Calculated properties

[WC] B3 zinc(II) oxide: hole effective mass (harmonic mean over directions) = 0.341 m0; vs experiment: ZnO (wurtzite, P63mc): hole mass = 0.59 m_e (single value)
[PBEsol] CsCl-type YMg: total EPC strength λ = 0.515, electronic mean free path at T = 300 K = 2.673 nm
[LDA] NaNGeO in R3m: minimum optical phonon frequency ω_min at the Γ point (imaginary modes negative) = 72.43 cm⁻¹
[PBE+D3(BJ)] AgSn3 in P-3m1: DOS within ~0.2 eV of EF = 0.498 states/eV per atom, average band velocity magnitude at EF = 9.175 10⁵ m/s
[WC] half-Heusler MgAuSn in F-43m: V/N = 22.3 A^3/atom; vs experiment: volume = 21.95 Å³/atom (diffraction)
[PBEsol] pyrite-type magnesium ditelluride (remark: without LO-TO splitting): highest-frequency Γ mode without LO–TO splitting = 227 cm⁻¹
[PBEsol] indium metal in I4/mmm: mass density = 7.449 g/cm³, mean nearest-neighbour distance = 3.277 Å, shortest In–neighbor distance in the first coordination shell = 3.277 Å, distance from In to its farthest first-shell neighbor = 3.376 Å; vs experiment: density = 7.31 g/cm³ (A6, 298 K)
[PBE] TiWRuAg in P4mm (remark: doubtful: it includes the strain energy of another functional's geometry): formation energy = 0.04 eV/atom
[r²SCAN] ordered Rb0.5K0.5MgF3 in Fm-3m: effective mass of electrons = 0.50 m0
[PBEsol+SOC] titanium diboride in P6/mmm, lattice parameters set to ZrB2 values: DOS within ~0.2 eV of EF = 0.157 states/eV per atom, average band velocity magnitude at EF = 4.187 10⁵ m/s
[r²SCAN] Au5Ag in R32: DOS within ~0.2 eV of EF = 0.281 states/eV per atom, direction-averaged Drude plasma frequency = 8.159 eV, bare in-plane plasma frequency ωp,ab = 8.289 eV, intraband plasma energy for polarisation parallel to the c axis = 7.894 eV, directionally averaged resistivity–mean free path product = 9.556 10⁻¹⁶ Ω m², ρλ figure of merit for basal-plane transport = 9.230 10⁻¹⁶ Ω m²
[r²SCAN] Ru2CuAl in I-4m2: V/N = 13.1 A^3/atom
[HSEsol] ceria (CeO2) in Fm-3m, +0.75% biaxial strain in the (001) plane: calculated direct gap Eg,dir = 3.586 eV; vs experiment: unstrained CeO2 (cubic fluorite, Fm-3m): smallest direct gap = 3.27 eV (powder, UV-vis absorption)
[PBEsol] PtAg2 in P-3m1: V/N = 15.9 A^3/atom
[r²SCAN] rocksalt titanium mononitride in Fm-3m: ρ(300 K) = 16.8 micro-ohm cm; vs experiment: resistivity = 25 μΩ cm (face-centred cubic, 298 K)
[SevenNet-0 (machine-learned potential)] TaMoN2 in Imm2: Hill-averaged shear modulus GH = 105.4 GPa, Hill-averaged Young's modulus = 284.7 GPa, Poisson's ratio (Voigt–Reuss–Hill average) = 0.351, polycrystalline longitudinal sound velocity = 6.258 km s⁻¹, polycrystalline transverse sound velocity = 2.998 km s⁻¹, θD^el = 454.1 K